Simulation summary

Within r2SCAN, intermetallic CrPt6Ni [P4/mmm] is found to have a length of lattice vector a of 3.877 angstrom and a c of 7.747 angstrom.
the calcium titanium oxide Ca2Ti3O8 [C2/m] was studied in r2SCAN, where its length of lattice vector a equals 11.13 angstrom, its unit-cell parameter b equals 6.070 angstrom and its c equals 5.050 angstrom.
Ru substituting for Co in V2CoGa [P4/mmm] (1 in 8) was studied in r2SCAN, where its length of lattice vector a equals 3.627 angstrom, its c equals 3.901 angstrom, its average of the 12 shortest interatomic distances from the doping site equals 2.650 angstrom and its ΔV/V (per-atom volumes) equals 3.279 %.
ZnP2O4H4 [Pmma] was studied in r2SCAN+D3(BJ), where its length of lattice vector a equals 6.387 angstrom, its unit-cell parameter b equals 5.355 angstrom and its c equals 7.230 angstrom.
Al incorporated on the Mg sublattice (Al_{Mg}) (13-fold site) in intermetallic Mg5Pd2Cu [Pbam] (1 in 20) was studied in r2SCAN, where its length of lattice vector a equals 5.599 angstrom, its unit-cell parameter b equals 10.86 angstrom, its c equals 4.407 angstrom, its average of the 13 shortest interatomic distances from the doping site equals 2.857 angstrom and its ΔV/V (per-atom volumes) equals -0.791 %.
Within r2SCAN, P incorporated on the Se sublattice (P_{Se}) in a sheet of PtTa2S4Se2 (1 in 10) is found to have a length of lattice vector a of 3.307 angstrom, a unit-cell parameter b of 18.50 angstrom, a vertical distance between the top and bottom atoms of 3.663 angstrom, an average of the 3 shortest interatomic distances from the doping site of 2.488 angstrom and a relative change in area per atom of -0.812 %.
Within r2SCAN, barium disulfide [C2/c] is found to have a length of lattice vector a of 9.350 angstrom, a unit-cell parameter b of 4.781 angstrom and a c of 9.066 angstrom. As measured, BaS2 (C2/c) has a = 9.299, b = 4.736, c = 8.993 Å (diffraction, on the paper's own axes).
In2AlPSb2 [I-4m2] was studied in HSE06, where its length of lattice vector a equals 4.383 angstrom, its c equals 18.62 angstrom, its mass per unit volume equals 4.929 g cm⁻³, its mean nearest-neighbour (NN) spacing equals 2.635 angstrom and its shortest interatomic distance d_min equals 2.605 angstrom.
Within r2SCAN+D3(BJ), O incorporated on the Se sublattice (O_{Se}) (site 3 of 4) in tantalum(IV) selenide [P-6m2] (12.5% O) is found to have a length of lattice vector a of 3.379 angstrom, a c of 24.88 angstrom, an average of the 3 shortest interatomic distances from the doping site of 2.159 angstrom and a ΔV/V (per-atom volumes) of -7.000 %.
Within r2SCAN+D3(BJ), Se incorporated on the S sublattice (Se_{S}) in InSbS [C2/m] (1 in 12) is found to have a length of lattice vector a of 12.31 angstrom, a unit-cell parameter b of 3.992 angstrom, a c of 7.872 angstrom, an average of the 3 shortest interatomic distances from the doping site of 2.675 angstrom and a ΔV/V (per-atom volumes) of 0.500 %.
intermetallic MgLa2Y [P4mm] was studied in r2SCAN, where its length of lattice vector a equals 3.779 angstrom and its c equals 9.185 angstrom.
Within r2SCAN+D3(BJ), S incorporated on the Te sublattice (S_{Te}) in ordered ZnSe0.75Te0.25 [Pmm2] (1 in 4) is found to have a length of lattice vector a of 4.088 angstrom, a unit-cell parameter b of 8.174 angstrom, a c of 5.555 angstrom, an average of the 4 shortest interatomic distances from the doping site of 2.384 angstrom and a ΔV/V (per-atom volumes) of -1.669 %.